Computed values

calcium carbonate (R32) was studied in r²SCAN, where its average volume per atom equals 12.5 A^3/atom. As measured, CaCO3 (R-3c) has a volume of 12.25 Å³/atom (295 K, diffraction). Within Stillinger-Weber (force field), Cd₂HgZnSeS₃ (Pmm2) is found to have an average volume per atom of 24.4 A^3/atom. Within LDA, CsRbSrSe2O8 (R3m) is found to have an average volume per atom of 15.9 A^3/atom. Rh₃AgGa₂ (P4/mmm) was studied in PET-OMat-S (machine-learned potential), where its average volume per atom equals 14.7 A^3/atom. Within GGA-PBEsol, Rb₄CdP₂ (R3̄m) is found to have an average volume per atom of 39.1 A^3/atom. Fe3Ge (Fm-3m) (-2.4% uniaxial strain along [111]) was studied in r²SCAN, where its average volume per atom equals 11.8 A^3/atom. In experiments on unstrained Fe3Ge (P63/mmc), the volume is 12.21 Å³/atom (diffraction). Within r²SCAN, NbPtAl₂ (P4/mmm) (+0.75% uniaxial strain parallel to [001]) is found to have an average volume per atom of 15.5 A^3/atom. Within SevenNet-l3i5 (machine-learned potential), CaPbF6 (Fm-3m) (at 8 GPa) is found to have an average volume per atom of 18.4 A^3/atom. Within GGA-PBEsol, Sr₄ZnIn (P4/mmm) (+1.2% uniaxial strain parallel to [001]) is found to have an average volume per atom of 37.1 A^3/atom. MgCdSeS (I4₁md) was studied in PET-OMAD-S (machine-learned potential), where its average volume per atom equals 20.0 A^3/atom. Within GGA-PBEsol, Rb2TeCl4I2 (I4/mmm) (at 4.5 GPa) is found to have an average volume per atom of 28.4 A^3/atom. Within rVV10, Sn₂PtS₅Se (P3m1) is found to have an average volume per atom of 22.5 A^3/atom. kesterite-type copper zinc germanium selenide was studied in SevenNet-l3i5 (machine-learned potential), where its average volume per atom equals 22.5 A^3/atom. When Cu2ZnGeSe4 (I-42m) is measured, the volume is 21.73 Å³/atom (diffraction). Within PET-OMat-S (machine-learned potential), Ta₅Pd (P4/mmm) is found to have an average volume per atom of 17.8 A^3/atom. YCu₂Al₃ (P6/mmm) was studied in r²SCAN+SOC, where its average volume per atom equals 16.4 A^3/atom. Within MACE-MPA-0 (machine-learned potential), wurtz-stannite AgCd₂GaSe₄ is found to have an average volume per atom of 28.1 A^3/atom. Within HSE, Nb₂Fe₃Sn₂ (R3m) is found to have an average volume per atom of 15.2 A^3/atom. Within r²SCAN+D3(BJ), Hf₂TiSe₄S₂ (C2/m) is found to have an average volume per atom of 23.3 A^3/atom. Within r²SCAN, Sc2C (Pnnm) is found to have an average volume per atom of 17.0 A^3/atom. HfZr₄Cu (P4/mmm) was studied in r²SCAN+SOC, where its average volume per atom equals 21.1 A^3/atom. CdSnGe₂P₄ (I4̄) was studied in PET-OMat-S (machine-learned potential), where its average volume per atom equals 24.2 A^3/atom. Within PET-OMAD-S (machine-learned potential), In₃AlBi₄ (R3m) is found to have an average volume per atom of 36.4 A^3/atom. magnesium peroxide (Pnnm) was studied in GGA-PBEsol, where its average volume per atom equals 9.6 A^3/atom. Within AM05, Y₂ScInN₄ (I4/mmm) (at p = 9 GPa) is found to have an average volume per atom of 12.7 A^3/atom.